Computed values

According to r2SCAN, gold substituting for palladium (next to 8 Pd and 4 Sc) in LaScPd6 in #123 (substitution level 1/24) has a lattice constant a of 4.113 Å, a lattice constant c of 8.121 Å, a mean distance from the doped site to its 12 nearest neighbours of 2.857 Å and a change in volume per atom of 0.360 %.

In the lab, VB2 (P6/mmm) shows a = 3.006, c = 3.056 Å and a density of 5.05 g/cm³. According to r2SCAN, hexagonal vanadium diboride has a lattice constant a of 2.986 Å, a lattice constant c of 3.012 Å, a density of 5.181 g/cm³, a mean distance to the nearest neighbour of 1.912 Å and a mean distance from V to its 12 nearest neighbours of 2.289 Å.

At the r2SCAN level, a sheet of NbMo2Se4Te2 (remark: doubtful: the cell's symmetry or starting geometry may have kept it from a lower structure) shows a lattice constant a of 3.358 Å, a lattice constant b of 17.96 Å and a height between the outermost atoms of 3.850 Å.

At the r2SCAN level, Sr2LaF8 in Immm shows a lattice constant a of 4.071 Å, a lattice constant b of 6.144 Å, a lattice constant c of 12.15 Å, a density of 5.093 g/cm³, a mean distance to the nearest neighbour of 2.443 Å and a shortest distance between two atoms of 2.244 Å.

At the HSE06 level, rubidium tin trichloride (RbSnCl3) in #11 shows a lattice constant a of 5.905 Å, a lattice constant b of 7.360 Å, a lattice constant c of 8.518 Å, a density of 2.920 g/cm³, a mean distance to the nearest neighbour of 2.693 Å and a β of the conventional cell of 107.4 °.

According to r2SCAN, chlorine substituting for sulfur in metacinnabar (mercuric sulfide) (substitution level 1/16) has a lattice constant a of 5.966 Å, a mean distance from the doped site to its 4 nearest neighbours of 2.904 Å and a change in volume per atom of 1.920 %.

At the r2SCAN level, Nb3Rh2Cu2Al in #25 shows a lattice constant a of 4.373 Å, a lattice constant b of 4.388 Å, a lattice constant c of 6.286 Å, a density of 8.792 g/cm³, a mean distance to the nearest neighbour of 2.566 Å and a mean distance from Nb to its 4 nearest neighbours of 2.654 Å.

According to PBEsol, a (001) thin film of NiAu2Zn2 (roughly 11 angstroms thick, using the ordered phase's crystallographic axes) has a lattice constant a of 2.938 Å, a lattice constant b of 9.265 Å, a mean distance to the nearest neighbour of 2.525 Å and a height between the outermost atoms of 8.687 Å.

According to r2SCAN, indium substituting for zinc in chalcopyrite zinc tin phosphide in #122 (dopant: In, 10%) has a lattice constant a of 5.690 Å, a lattice constant c of 11.41 Å, a mean distance from the doped site to its 4 nearest neighbours of 2.548 Å and a change in volume per atom of 2.158 %.

At the r2SCAN level, Pt6NiZn2 in #69 shows a lattice constant a of 3.886 Å, a lattice constant b of 11.24 Å and a lattice constant c of 11.74 Å.

Experiment gives Fe2CoGe (F-43m) a = 5.78 Å (polycrystal, 295 K, X-ray diffraction). According to r2SCAN, Fe2CoGe in #216 has a lattice constant a of 5.689 Å.

According to r2SCAN, arsenic substituting for tellurium in Ag3VTe4 in #215 (substitution level 1/16) has a lattice constant a of 6.384 Å, a mean distance from the doped site to its 4 nearest neighbours of 2.489 Å and a change in volume per atom of -1.156 %.

According to PBEsol, Pt substituting for Cu in Ni3Cu2Ga in P-3m1 (1 in 12) has a lattice constant a of 3.984 Å, a lattice constant c of 4.898 Å, a mean distance from the doped site to its 14 nearest neighbours of 2.632 Å and a change in volume per atom of 1.217 %.

According to r2SCAN, phosphorus substituting for nitrogen (site 1 of 7) in Ta2Nb3V2N7 in #156 (dopant: P, 4.76%) has a lattice constant a of 2.921 Å, a lattice constant c of 19.86 Å, a mean distance from the doped site to its 6 nearest neighbours of 2.346 Å and a change in volume per atom of 2.338 %.

According to r2SCAN, titanium substituting for scandium in Sc2SnAs in #166 (substitution level 1/14) has a lattice constant a of 3.776 Å, a lattice constant c of 21.83 Å, a mean distance from the doped site to its 3 nearest neighbours of 2.517 Å and a change in volume per atom of -1.157 %.

According to r2SCAN, Pd7AlGe2 in #139 has a lattice constant a of 4.001 Å, a lattice constant c of 19.49 Å, a density of 9.763 g/cm³, a mean distance to the nearest neighbour of 2.541 Å and a shortest distance between two atoms of 2.482 Å.

According to r2SCAN, Sc substituting for Zn in chalcopyrite ZnSnAs2 in I-42d (25% Sc) has a lattice constant a of 5.953 Å, a lattice constant c of 11.93 Å, a mean distance from the doped site to its 4 nearest neighbours of 2.625 Å and a change in volume per atom of 4.482 %.

According to r2SCAN, chromium substituting for manganese in Sc2TiMnSi2 in #115 (substitution level 1/4) (remark: doubtful) has a lattice constant a of 3.850 Å, a lattice constant c of 7.044 Å, a mean distance from the doped site to its 8 nearest neighbours of 2.665 Å and a change in volume per atom of 0.260 %.

According to r2SCAN, V2Al3 in #83 has a lattice constant a of 6.041 Å and a lattice constant c of 3.905 Å.

According to r2SCAN, tin substituting for aluminum (14-fold site) in LuMn4Al8 in #12 (substitution level 1/16) has a lattice constant a of 10.04 Å, a lattice constant b of 8.731 Å, a lattice constant c of 4.895 Å, a mean distance from the doped site to its 14 nearest neighbours of 2.897 Å and a change in volume per atom of 1.707 %.

At the r2SCAN level, Mn5FeCo6 in #65 shows a lattice constant a of 4.019 Å, a lattice constant b of 12.05 Å and a lattice constant c of 5.678 Å.

At the r2SCAN level, ordered Hf0.2Ti0.8C in #139 shows a lattice constant a of 3.118 Å and a lattice constant c of 21.93 Å.

At the r2SCAN level, lithium substituting for zinc (site 3 of 4) in ordered Cd0.5Zn0.5Te in #8 (substitution level 1/12) shows a lattice constant a of 7.752 Å, a lattice constant b of 4.478 Å, a lattice constant c of 29.52 Å, a mean distance from the doped site to its 4 nearest neighbours of 2.750 Å and a change in volume per atom of 0.146 %.

According to r2SCAN, cobalt substituting for vanadium in CaV2O4 in #141 (substitution level 1/8) has a lattice constant a of 6.212 Å, a lattice constant c of 8.691 Å, a mean distance from the doped site to its 6 nearest neighbours of 2.149 Å and a change in volume per atom of 0.217 %.

In the lab, YAsS (Pnma) shows a = 16.889, b = 3.806, c = 3.841 Å (high-resolution synchrotron powder X-ray diffraction, on the paper's own axes). At the PBEsol level, YAsS in #62 shows a lattice constant a of 16.78 Å, a lattice constant b of 3.777 Å, a lattice constant c of 3.806 Å, a density of 5.395 g/cm³, a mean distance to the nearest neighbour of 2.682 Å and a shortest distance between two atoms of 2.521 Å.

According to HSE06, K2Ti2O5 in C2/m has a lattice constant a of 11.36 Å, a lattice constant b of 3.775 Å, a lattice constant c of 6.661 Å, a density of 2.993 g/cm³, a mean distance to the nearest neighbour of 2.007 Å and a β of the conventional cell of 99.56 °.

At the HSE06 level, carbon substituting for nitrogen (site 2 of 6) in ScGa5N6 in #156 (substitution level 1/18) shows a lattice constant a of 3.248 Å, a lattice constant c of 15.70 Å, a mean distance from the doped site to its 4 nearest neighbours of 2.055 Å and a change in volume per atom of 0.669 %.

According to r2SCAN, ordered Sc0.4In0.6N in #160 has a lattice constant a of 3.507 Å and a lattice constant c of 42.55 Å.

At the r2SCAN level, boron substituting for aluminum (site 3 of 3) in InGa4Al3N8 in #8 (substitution level 1/9) shows a lattice constant a of 11.67 Å, a lattice constant b of 3.168 Å, a lattice constant c of 11.02 Å, a mean distance from the doped site to its 4 nearest neighbours of 1.673 Å and a change in volume per atom of -2.008 %.

At the r2SCAN level, Ti substituting for Y in Y2Pt9Sb in P4/mmm (1 in 4) shows a lattice constant a of 4.052 Å, a lattice constant c of 12.15 Å, a mean distance from the doped site to its 12 nearest neighbours of 2.808 Å and a change in volume per atom of -2.058 %.

At the r2SCAN level, In6NPAs4 in #5 shows a lattice constant a of 5.903 Å, a lattice constant b of 17.51 Å and a lattice constant c of 5.896 Å.

According to r2SCAN, tantalum substituting for aluminum in Ti2AlN MAX phase (substitution level 1/8) has a lattice constant a of 2.972 Å, a lattice constant c of 13.74 Å, a mean distance from the doped site to its 12 nearest neighbours of 2.920 Å and a change in volume per atom of 0.463 %.